BLYP+SOC run on tetragonal Ta2WFe (space group P4/mmm), ↑↓↑↓ spin stacking of (100) planes (remark: doubtful: it includes the strain energy of another functional's geometry) finished: E − E_FM (reference started ferromagnetic) = 37.38 meV per Fe atom
DFT (PBEsol) run on monoclinic MgSn2ZnTe4 (space group P2/m) finished: formation enthalpy = -0.36 eV atom⁻¹
revTPSS run on nickeline (NiAs) (space group P6_3/mmc) finished: electronic DOS in a window of about ±0.2 eV centered on the Fermi energy = 0.533 states/eV per atom, avg. Fermi velocity v_F = 5.696 10⁵ m/s
rVV10 run on triclinic C6H12N2PdS4 (space group P-1), -2% (100) biaxial strain finished: volume per atom = 11.0 Å³/atom
PET-MAD-S 1.6 (machine-learned potential) run on cubic NbV3Rh12 (space group Im-3m) finished: bulk elastic modulus = 238 GPa
DFT (PBEsol) run on Sr2CuO3 (space group Immm) finished: computed band gap E_g = 0.00 eV; vs experiment: band gap 1.5 eV (single-chain cuprate)
r2SCAN meta-GGA run on tetragonal Ge2Sn2STe3 (space group P4mm) (remark: doubtful) finished: imaginary part of the refractive index at 589 nm = 4.426
SCAN+rVV10 run on MnTe5F (space group P-1) (remark: doubtful: it includes the strain energy of another functional's geometry) finished: formation enthalpy = -0.55 eV atom⁻¹
DFT (PBEsol) run on orthorhombic MgIr2Ge2 (space group Pmmn) (remark: without LO-TO splitting) finished: highest Γ-point phonon frequency = 325 cm⁻¹
vdW-DF2 run on FeSi (space group P21/c), -0.8% uniaxial strain along [100] finished: volume per atom = 11.8 Å³/atom
DFT (PBEsol) run on monoclinic CuAgPO3 (space group Pc) (remark: doubtful) finished: ε_s = 8.4
HSE06 hybrid DFT run on tetragonal TiTa2Mo5 (space group I4/mmm) finished: computed band gap E_g = 0.00 eV
DFT (PBEsol) run on orthorhombic NiGeO3 (space group Cmcm) finished: total magnetic moment per atom = 0.40 μB per atom
HSE06@PBE run on GeSb2Te4, isolated sheet, +2% uniaxial strain along the shortest lattice vector, other dimensions fixed finished: computed band gap E_g = 0.58 eV
DFT (PBEsol) run on hexagonal FeB2 (space group P6/mmm) finished: speed of sound (longitudinal, polycrystalline) = 9.082 km s⁻¹, shear sound speed (polycrystalline) = 4.869 km s⁻¹, θ_D^el = 844.0 K
DD-RSH-CAM run on orthorhombic Li8SnGeO8 (space group Amm2), [010]–[001] shear strain: +4.5% finished: computed band gap E_g = 7.12 eV
r2SCAN meta-GGA run on monoclinic La4IrO7 (space group C2/m), pressurized to 2 GPa finished: lattice constant a = 13.54 Å, lattice parameter b = 3.937 Å, c lattice constant = 9.410 Å, ρ = 7.792 g cm⁻³, mean nearest-neighbour (NN) spacing = 2.216 Å, distance from oxygen to the closest atom in its first coordination shell = 1.968 Å
MACE-MPA-0 (machine-learned potential) run on tetragonal Co2NiSn (space group P4/mmm) (remark: doubtful: it relaxed to a cell whose proportions differ from the given one's by over 8%) finished: elastic constant C44 = 107.7 GPa, Poisson's ratio ν_H in the Hill approximation = 0.315, speed of sound (longitudinal, polycrystalline) = 5.379 km s⁻¹, shear sound speed (polycrystalline) = 2.799 km s⁻¹, θ_D^el = 397.1 K
DFT-LDA run on hexagonal GeC (space group P6_3/mmc), under uniaxial strain of -1.2% in the [0001] direction finished: energy relative to the unstrained structure = 0.645 meV per atom, axial stress under uniaxial loading (tensile positive) = -0.392 GPa
DFT (PBEsol) run on tetragonal MnRu2PtNi4 (space group P4/mmm) finished: electronic DOS in a window of about ±0.2 eV centered on the Fermi energy = 1.491 states/eV per atom, spin polarization near the Fermi level = 14.92 %, Voigt–Reuss–Hill shear modulus = 113.3 GPa, E_VRH = 294.9 GPa, elastic constant C11 = 353.4 GPa, elastic constant C12 = 194.5 GPa
HISS run on monoclinic C4H10Cl2N10Zn (space group C2/c), pressurized to 16 GPa finished: computed E_g (direct) = 6.177 eV
rev-vdW-DF2 run on monoclinic Sn3WTe2S2Se4 (space group Pm), fixed Mo3WTe2S2Se4 cell finished: electronic DOS in a window of about ±0.4 eV centered on the Fermi energy = 0.419 states/eV per atom
PBEsol+DMFT run on tetragonal Sc2Rh4Zn2B (space group I4/mmm) finished: long-time d-shell moment in the paramagnet (maximum over sites) = 0.031 μB, largest unscreened (instantaneous) d-shell local moment = 1.159 μB, QP mass enhancement = 1.048
PET-OMat-S (machine-learned potential) run on cubic Cr13Sn3 (space group Pm-3m) finished: volume per atom = 14.1 Å³/atom
HSE06+D3(BJ) run on triclinic C24H22N2O4 (space group P-1), pressurized to 1.5 GPa finished: lowest optical-branch frequency at the BZ center (negative for an imaginary mode) = 37.91 cm⁻¹
r²SCAN+D3(BJ) run on tetragonal Na2Lu2SbCl5 (space group I4/mmm), pressurized to 1 GPa finished: volume per atom = 26.9 Å³/atom
r²SCAN+D3(BJ) run on hexagonal BiSeBr (space group P6_3mc) finished: computed E_g (direct) = 1.632 eV; vs experiment: BiSeBr (Pnma): smallest direct gap 1.54 eV (film, room-temperature photoluminescence peak)
PBEsol+DMFT run on cubic RhAl (space group P2_13) finished: long-time d-shell moment in the paramagnet (maximum over sites) = 0.028 μB, largest unscreened (instantaneous) d-shell local moment = 1.125 μB
rVV10 run on monoclinic C7H8N4Te (space group P2_1) finished: computed E_g (direct) = 1.413 eV
HSE06+D3(BJ) run on monoclinic ZrTaSnS6 (space group Cm), +0.5% (001) biaxial strain finished: computed band gap E_g = 0.00 eV
v2-sregTM run on monoclinic K4NaLiB2P4 (space group Cm) finished: median optical transition energy E_med = 4.177 eV
DFT (PBEsol) run on MgLi2SiS4 (space group C2) finished: volume per atom = 20.0 Å³/atom